First-principles data

In experiments on Pd2Ga (Pnma), the formation enthalpy is -193.2 kJ/mol, or -0.6675 eV/atom (powder, direct synthesis calorimetry). Calculations on Pd2Ga (#189) with PBE yield a formation energy of -0.6 eV/atom.
Calculations on CsCuF4 (#140) with r2SCAN yield a density ρ of 3.83 g/cm3 and an energy of cohesion of 3.49 eV/atom.
Calculations on CaBe2Sb2 (P-3m1) with r2SCAN yield a formation energy of -0.4 eV/atom.
With PBE, we obtain for DyRh2In (#225) a modulus of rigidity of 51.5 GPa and a Young modulus of 136 GPa.
Calculations on Ca4Ta2O9 (#165) with r2SCAN yield a cell volume per atom of 13 A^3/atom.
Calculations on AgNiF3 (#62) with r²SCAN+U fit to orders, Monte Carlo yield a Néel temperature from energy mapping of 138 K.
Calculations on NaLu(SO4)2 (#11) with r2SCAN yield a density ρ of 4.34 g/cm3, a formation energy ΔE_cp relative to the most competing phases of -19 meV per atom and an energy of cohesion of 5.02 eV/atom.
With r²SCAN+U+rVV10, we obtain for PbMn2O4 (#40) a density ρ of 7.33 g/cm3 and a formation energy ΔE_cp relative to the most competing phases of 50 meV per atom.